MgBaTe$_{2}$ in Cmcm / LDA / computed energy gap 1.35 eV
AgK$_{2}$Rb$_{3}$O$_{2}$Te in P-4m2 / PBEsol / computed energy gap 1.40 eV
Mn$_{4}$ZrHf in F-43m / PBEsol+SOC / computed energy gap 0.00 eV
magnesium orthogermanate (Mg$_{2}$GeO$_{4}$) in Cmc2$_{1}$ / HSE06 / computed energy gap 5.29 eV; vs expt.: Mg2GeO4 (spinel, Fd-3m): optical gap = 5.1 eV (film, spectroscopic ellipsometry)
AlGaCaS$_{4}$ in P4/nbm, same cell size and shape as SrGaAlS$_{4}$ / CAM-B3LYP / computed energy gap 6.51 eV
InNb$_{3}$ in P6$_{3}$/mmc / HSE06 / computed energy gap 0.00 eV; vs expt.: InNb3 (Pm-3n): band gap = 0 eV (a metal, no gap)
AgSr$_{2}$P in R-3m / PBEsol / computed energy gap 0.50 eV
CaSF in C2/m / HSEsol+SOC / computed energy gap 3.06 eV
As$_{2}$CsMg$_{4}$P in No. 123 / PBEsol / computed energy gap 1.18 eV
Al$_{3}$InN$_{2}$P$_{2}$ in P3m1 / HSE06 / computed energy gap 0.39 eV
VTiTa$_{3}$N$_{5}$ in P3m1 / r²SCAN / computed energy gap 0.00 eV
boron nitride (BN) in F-43m, -1.5% [111] uniaxial strain, lateral dimensions fixed / GLLB-SC / computed energy gap 6.55 eV; vs expt.: unstrained BN (cubic, F-43m): band gap = 6.4 eV
Pb$_{7}$Y$_{4}$Ge in Cm / r²SCAN / computed energy gap 0.00 eV
mercury(II) telluride (HgTe) in P4$_{2}$/mnm / HSE03 / computed energy gap 0.00 eV; vs expt.: HgTe (phase not stated): band gap = 0.0 eV (zero-gap material)
Pd$_{5}$TlAs in P4/mmm, same cell size and shape as CdPd$_{5}$As / OFR2 / computed energy gap 0.00 eV
Li$_{2}$CsAs in R-3m / MS2 / computed energy gap 0.89 eV
cubic monocalcium silicate perovskite, +2% [001] uniaxial strain, lateral dimensions fixed / DSH / computed energy gap 6.92 eV
Mg$_{2}$CdSeTe$_{2}$ in C222, same cell size and shape as CdMg$_{2}$STe$_{2}$ / PBEsol / computed energy gap 0.89 eV
Al$_{3}$NiPtRh in P3m1, -1.5% (0001) biaxial strain / HISS / computed energy gap 0.00 eV
AgCuTi$_{4}$ in P4/mmm / HISS / computed energy gap 0.00 eV
Mg2Ir3Sb in P-3m1 / HISS+SOC / computed energy gap 0.00 eV
L12 Pd$_{3}$Fe, +1.5% (110) biaxial strain / HSE06 / computed energy gap 0.00 eV; vs expt.: unstrained Pd3Fe (Pm-3m): band gap = 0 eV (a metal, no gap)
Sb$_{4}$O$_{2}$S$_{2}$TeSe in Cm, +2% [010] uniaxial strain, lateral dimensions fixed / HSE06+D3(BJ) / computed energy gap 1.42 eV
beta-molybdenum monoboride, +1% biaxial strain parallel to (010), zero out-of-plane strain / HSE06 / computed energy gap 0.00 eV; vs expt.: unstrained MoB (β, Cmcm): band gap = 0 eV (metallic, no gap)